GGA-PBE run on Mo3 Ta1 [No. 225] finished: D(E) averaged from about 0.4 eV below to about 0.4 eV above E_F = 0.514 states/eV per atom, alloy formation energy referenced to the Im-3m phases of molybdenum and tantalum = -113.1 meV per atom
GGA-PBE run on B2 ScAg [No. 221], +3% strain applied along the [001] axis finished: resistivity–mean free path product in the basal plane = 10.92 10⁻¹⁶ Ω m², product of resistivity and electron mean free path along the c direction = 9.659 10⁻¹⁶ Ω m², strain energy per atom = 1.192 meV per atom, σ (uniaxial, tension positive) = 0.985 GPa
SevenNet-0 (machine-learned potential) run on titanium disulphide (TiS2) [No. 141] finished: cell volume per atom = 20 Å³ per atom; vs measured: TiS2 (C2/m): volume 39.12 Å³/atom (diffraction)
GGA-PBEsol run on 211 MAX phase Nb2AlC finished: intrinsic resistivity at 300 K = 16 μΩ cm; vs measured: resistivity 39 μΩ cm (295 K)
GGA-PBEsol run on CsCl-type RuZr finished: elastic stiffness constant C44 = 69.58 GPa, Hill-averaged Poisson ratio = 0.310, longitudinal sound speed in the polycrystalline material = 5.771 km/s, transverse sound velocity v_t of the polycrystalline aggregate = 3.026 km/s, Debye temperature Θ_D from the average sound velocity = 392.7 K
PET-OMat-S (machine-learned potential) run on ordered Ta0.5Nb0.5N [No. 187] finished: incompressibility = 332 GPa
r²SCAN run on C2 Ta1 Ti1 [No. 123], superlattice, 1/1 stacking finished: product of resistivity and electron mean free path along the c direction = 9.264 10⁻¹⁶ Ω m²
DFT-LDA run on Heusler LiNi2Sn finished: cell volume per atom = 12 Å³ per atom; vs measured: volume 13.25 Å³/atom (diffraction)